First-principles data

Al5GaN4P2 [P31m], Pb dopant on an Al site (3-fold site), 20% Pb-doped
functional: PBEsol0
remark: doubtful
net spin moment of the cell: 0.035 μB
largest spin moment on one atom: 0.008 μB

MgZnO2 [R-3m], neutral O monovacancy, 28-atom simulation cell
functional: HSE06@PBE
calculated widest gap near the Fermi level: 3.365 eV
calculated gap between filled and empty levels: 3.365 eV
lab value: MgZnO2 (alloy, P63mc): band gap 4.5 eV (film)